Within PET-MAD-S 1.6+D3(BJ) (machine-learned potential), SeO3 (space group P6322) is found to have an atomic volume of 9.1 Å^3/atom. When SeO3 (P-421c) is measured, the volume is 15.32 Å³/atom (diffraction).
cadmium tin arsenide (space group Pmm2) was studied in DFT (r2SCAN), where its atomic volume equals 28.4 Å^3/atom.
ordered HfIrCoIn<sub>0.5</sub>Ga<sub>0.5</sub> (space group P-4m2) ((001) biaxial strain, ε = +2%) was studied in PET-OMat-S (machine-learned potential), where its atomic volume equals 16.4 Å^3/atom.
Within DFT (PBEsol), In<sub>2</sub>Al<sub>5</sub>P<sub>6</sub>As (space group R3m) is found to have an atomic volume of 22.1 Å^3/atom.
Sn5Si3 (space group P-4m2) was studied in DFT (PBEsol), where its atomic volume equals 28.5 Å^3/atom.
Within CHGNet 0.3.0 (machine-learned potential), CrMoAs<sub>2</sub> (space group Pmc2<sub>1</sub>) (P = 8 GPa) is found to have an atomic volume of 14.8 Å^3/atom.
Within DFT (PBEsol), Be<sub>2</sub>Zn<sub>3</sub>S<sub>5</sub> (space group R3m) is found to have an atomic volume of 17.2 Å^3/atom.
Within DFT (PBEsol), ordered Ta<sub>0.5</sub>Nb<sub>0.5</sub>N (space group P-3m1) ((11-20) biaxial strain, ε = -0.75%) is found to have an atomic volume of 10.5 Å^3/atom.